First-principles data

- Sr2HgPAs (Cmc2_1): DFT-PBEsol lowest optical phonon at the zone centre (negative if imaginary) 52.35 cm⁻¹
- Ti2PtSiGe (Cmmm): DFT-r2SCAN volume 15.2 Å³/atom
- Ga4GeSb2Te (Fmm2), Fmm2 ordering: SevenNet-0+D3(BJ) (machine-learned potential) volume 27.9 Å³/atom
- C8H10N2O6 (P1), +1.2% axial strain in the [100] direction: HSE06+D3(BJ) calculated smallest direct gap 4.541 eV
- SrB2PbO6 (R-3), (0001) in-plane biaxial strain of +3%: r2SCAN+D3(BJ) calculated smallest direct gap 2.955 eV
- rhombohedral Bi2Se3 (R-3m), +3% uniaxial strain along [1-100]: GFN1-xTB (tight binding) volume 25.9 Å³/atom; vs expt.: unstrained Bi2Se3 (R-3m): volume = 28.38 Å³/atom (diffraction)
- Sr2WTiO6 (C2/m), -0.8% axial strain in the [100] direction: DFT-HSE06 calculated band gap 0.00 eV
- LaScRh2Te2 (P-4m2): DFT-r2SCAN hole mass (harmonic mean over directions) 0.203 m_e
- LiCdInSe3 (Cm), +3% biaxial strain in (010), no Poisson relaxation: TASK calculated band gap 2.27 eV
- Li2SnF6 (P321): DFT-r2SCAN mean electron effective mass 0.77 m_e
- MgSc3Se (Cmcm): DFT-PBEsol volume 22.9 Å³/atom
- TiMoSe4 (P2/m): DFT-HSE06 (remark: doubtful: it includes the strain energy of another functional's geometry) formation energy -0.81 eV/atom